r²SCAN run on scheelite-type PbWO4 finished: volume = 15.1 Å³/atom; vs lab value: volume 14.91 Å³/atom (diffraction)
r²SCAN run on fluorite-type AuIn2 finished: bulk modulus = 68 GPa
PBE0 run on α-TeO2 finished: electronic permittivity = 4.54; vs lab value: electronic permittivity 5.38 (alpha, tetragonal paratellurite, single crystal, along c, 300 K, FT-IR reflectance)
PBE0 run on rhombohedral K3B6O10Cl (R3m, No. 160) finished: calculated least direct gap = 7.67 eV
revPBE+D3 run on rhombohedral CsIO3 (R3m, No. 160) finished: calculated least direct gap = 3.15 eV; vs lab value: band gap 4.2 eV (powder)
BEEF-vdW run on beta-GeS2 finished: volume = 29.1 Å³/atom; vs lab value: volume 25.78 Å³/atom (diffraction)
MS2 run on orthorhombic IrSe2 (Pnma, No. 62) finished: calculated least direct gap = 0.72 eV
BEEF-vdW run on tetragonal TlSe finished: energy of formation = -0.28 eV/atom; vs lab value: formation enthalpy -61.3 kJ/mol (298 K)